First-principles data

We ran PBEsol on Mg2O2PY (I4/mmm) (lattice parameters set to Mg2ScPO2 values) and found that its mean distance to the closest neighbouring atom is 2.147 Å and its ⟨dNN⟩ (Y site, 2-fold coordination) is 2.221 Å.
When LuSnZn (Ima2) is calculated with SevenNet-0 (machine-learned potential) (remark: doubtful: it relaxed to a cell whose proportions differ from the given one's by over 8%), the enthalpy of formation is -0.4 eV/atom.
We ran LDA on anatase-type SnO2 (I41/amd) (+3% uniaxial strain along [001], other dimensions held) (remark: without LO-TO splitting) and found that its highest optical phonon frequency at Γ is 728 1/cm. When unstrained SnO2 (rutile, P42/mnm) is measured, the highest zone-centre phonon is 779.2 cm⁻¹ (powder, Raman).
We ran PBE+D3 on Ga2HgO6Pb2 (R-3m) (remark: doubtful: it includes the strain energy of another functional's geometry) and found that its enthalpy of formation is -1.0 eV/atom.
When ordered Hf0.5Ti0.5O2 (P-4m2) is calculated with HSE06, the calculated energy band gap is 3.9 eV. As measured, Hf0.5Ti0.5O2 (orthorhombic, Pbcn) has an optical gap of 3.42 eV (film, annealed, indirect allowed transition, XPS Hf:Ti 0.38:0.62, optical absorption).
We ran PBEsol on Cr3Hf3N8Nb2 (Pm) ((100) plane strained biaxially by +4.5%, remaining dimensions unchanged) and found that its mean distance to the closest neighbouring atom is 2.145 Å, its shortest bond length from Cr to its first coordination sphere is 2.079 Å and its longest center-to-vertex distance in the Cr coordination polyhedron is 2.257 Å.
We ran PBEsol on carbon dioxide (C2) ((001) plane strained biaxially by -4.5%, remaining dimensions unchanged) and found that its mean distance to the closest neighbouring atom is 1.368 Å, its shortest bond length from C to its first coordination sphere is 1.353 Å and its longest center-to-vertex distance in the C coordination polyhedron is 1.411 Å.
When AlAsGa2P2 (P3m1) (ε_[1-100] = -2%, uniaxial) is calculated with MACE-MPA-0 (machine-learned potential), the strain energy per atom is 2.910 meV atom⁻¹ and the axial stress under uniaxial loading (tensile positive) is -2.111 GPa.
When ordered InGa0.5Al0.5S3 (P-6m2) is calculated with SCAN, the calculated Eg (direct) is 0.819 eV.
We ran PBE+U on CdCr3LaO7 (Cmm2) and found that its net magnetization is 0.8 μB/atom.
We ran MACE-MPA-0+D3(BJ) (machine-learned potential) on AlCuO6Ti2 (R3) (ε_[1-100] = -1%, uniaxial) (remark: without LO-TO splitting) and found that its highest optical phonon frequency at Γ is 699 1/cm.
We ran PBEsol on ordered Cs0.5K0.5Br (P-3m1) ((0001) plane strained biaxially by +0.75%) and found that its strain energy per atom is 0.255 meV atom⁻¹ and its mean in-plane normal stress in the tension-positive convention is 0.162 GPa.
When ordered Hf0.5Zr0.5N (P4/mmm) is calculated with r²SCAN, the average DOS within approximately ±0.2 eV of the Fermi level is 0.305 states/eV per atom and the mean Fermi velocity ⟨vF⟩ is 10.24 10⁵ m/s.
When CdMgO3Sn (P4mm) is calculated with r2SCAN+D3(BJ), the volume per atom is 16 Å³/atom.
When Cd3SeTe2 (Cm) (+1% uniaxial strain along [001]) is calculated with bond-order (force field), the volume per atom is 32 Å³/atom.
We ran PBEsol on AsMg2RbSe (I-4m2) (remark: without LO-TO splitting) and found that its highest optical phonon frequency at Γ is 318 1/cm.
We ran PBE on GeTi (P6_3/mmc) and found that its average DOS within approximately ±0.2 eV of the Fermi level is 0.458 states/eV per atom and its mean Fermi velocity ⟨vF⟩ is 3.339 10⁵ m/s.
When BaSrTi2O6 (P4/mmm) (+1% uniaxial strain along [001]) is calculated with LDA (remark: doubtful), the hole effective mass (harmonic mean over directions) is 1.141 m_e.
When CO6Si2 (C222) is calculated with rSCAN, the conduction-band effective mass is 0.54 m_e.
We ran HSEsol on wurtzite InN (P63mc) (+0.75% shear strain between [11-20] and [0001]) and found that its calculated energy band gap is 0.7 eV. As measured, unstrained InN (P63mc) has a band gap of 0.7 eV (approximate).
When hcp palladium is calculated with PBE, the volume per atom is 15 Å³/atom. Experiment gives Pd (Fm-3m) a volume of 14.71 Å³/atom (diffraction).
We ran LDA on ordered CsI0.5Br0.5 (Fm-3m) (remark: without LO-TO splitting) and found that its highest optical phonon frequency at Γ is 81 1/cm.
When β-tin silicon (I4_1/amd) is calculated with PBE, the volume per atom is 15 Å³/atom. Measurements on Si (Fd-3m) find a volume of 20.02 Å³/atom (diffraction).
We ran PBE on AlN6Sc5 (C2/m) (ε_[100] = +1%, uniaxial) and found that its volume per atom is 11 Å³/atom.
When PdReS2Se2 (P3m1) is calculated with LDA, the net magnetization is 0.1 μB/atom.
We ran r²SCAN on C2FV3 (P-4m2) ((001) plane strained biaxially by +2.4%) and found that its average DOS within approximately ±0.2 eV of the Fermi level is 0.605 states/eV per atom, its spin polarization P close to the Fermi level is 17.21 % and its max. atomic spin moment ms is 1.329 Bohr magnetons.
When MnFe6Pt2Pd (P4mm) is calculated with PBEsol, the volume per atom is 12 Å³/atom.
When HfF2I2 (P2/m) (on the lattice of HfF2Br2) is calculated with HSE06@PBE, the calculated Eg (direct) is 2.850 eV.
We ran SCAN on a sheet of W2SSe3 (+1% biaxial strain in its plane) and found that its E_vac − EF is 5.3 eV.
We ran PBEsol on rocksalt calcium selenide (Fm-3m) (shear strain of +2.25% between the [001] and [110] directions) and found that its softest optical mode frequency at q = 0 (negative if unstable) is 180.6 1/cm, its average electronic part of the relative permittivity is 5.845 and its directionally averaged long-wavelength refractive index is 2.418. Measurements on unstrained CaSe (Fm-3m) find a refractive index of 2.292 (at 555 nm). Measurements on unstrained CaSe (rock-salt, Fm-3m) find an electronic permittivity of 5.04.
When strontium dialuminate (C2/c) (ε_[100] = -3.6%, uniaxial) is calculated with HSE06@PBE, the calculated Eg (direct) is 5.606 eV. Experimentally, SrAl4O7 (C2/c) has an optical gap of 5.11 eV (powder, doped with 15% Dy3+, combustion synthesis, UV absorption).
We ran r²SCAN on Al2As2Ga3N3 (R3m) and found that its average DOS within approximately ±0.2 eV of the Fermi level is 0.154 states/eV per atom.